First-principles data

TiCrC₂ (R3̄m, No. 166)
functional: LDA
density of states within about 0.2 eV of the Fermi level: 0.495 states/eV per atom
mean Fermi velocity: 2.823 10⁵ m/s

In₃PAs₂(110) surface (C222₁, No. 20), 17.1 Å thick
functional: PBEsol
mean distance to the nearest neighbour: 2.586 Å
distance between the film's outermost nuclei: 15.89 Å
shortest distance between two atoms: 2.528 Å

TlGaSSe (P3m1, No. 156)
functional: SevenNet-0+D3(BJ) (machine-learned potential)
bulk modulus: 37 GPa

4H-SnS₂
functional: PBE+D3(BJ)
volume: 22.6 Å³/atom

SnGeSi (P3m1, No. 156)
functional: PBEsol
density of states within about 0.2 eV of the Fermi level: 0.054 states/eV per atom

B32 NaTl(001) surface, 17.3 Å thick
functional: PBEsol
work function: 3.01 eV

hexagonal CdS(112̄0) surface, 4.2 Å thick
functional: PBE
mean distance to the nearest neighbour: 2.474 Å
distance between the film's outermost nuclei: 2.408 Å
shortest distance between two atoms: 2.474 Å

AlW₂Mo₃ (Pm, No. 6)
functional: SevenNet-0 (machine-learned potential)
formation energy: -0.07 eV/atom

Pb3S2Se (Immm), (001) surface, 12.7 Å film
functional: LDA
electron affinity: 3.67 eV

In₃GaSe₃S (P3m1, No. 156), I substituting for Se (ISe) (site 1 of 3), substituted fraction x = 1/12
functional: PBE+D3(BJ)
remark: doubtful
net spin moment of the cell: 0.112 μB
largest spin moment on one atom: 0.006 μB

α-SnSe, 2D sheet, 4-layer stack
functional: LAK
ionization potential: 4.47 eV
measured: SnSe (orthorhombic (GeS-type, Pnma)): ionisation energy 4.92 eV ((100) face, XPS secondary cut-off)

SnGeO4 (Pmn21), (010) surface, 9.3 Å film
functional: PBE
surface energy: 0.93 J/m2